Calculated properties

r2SCAN run on Re5V4 in #139 finished: volume = 14 Å³ per atom
r²SCAN+D3(BJ) run on C32H34N2O2S2 in P-1 (remark: doubtful) finished: unit-cell edge length b = 8.204 Å, cell length c = 15.86 Å; vs lab value: a = 5.055, b = 8.317, c = 16.473 Å (single crystal, 173 K, single-crystal X-ray diffraction, on the paper's own axes)
WC run on FePdSc4 in #123 finished: electronic density of states near the Fermi level (within about 0.2 eV) = 0.860 states/eV per atom
MACE-MPA-0 (machine-learned potential) run on BaCaNbO6Ta in #216, [001] axis strained uniaxially by +2% finished: E_strained − E_unstrained = 4.558 meV/atom, σ (uniaxial, tension positive) = 5.186 GPa
HSE12s+SOC run on N2OTaY in #99, under 10 GPa finished: CBM effective mass = 0.24 mₑ
HSE12s run on La4Te3 in #166 finished: volume = 36 Å³ per atom
PBEsol run on ordered Au2Al0.5Ga0.5 in #26 finished: electronic density of states near the Fermi level (within about 0.4 eV) = 0.234 states/eV per atom
PBEsol run on Cl2Cs3ORb in #71 finished: CBM effective mass = 0.42 mₑ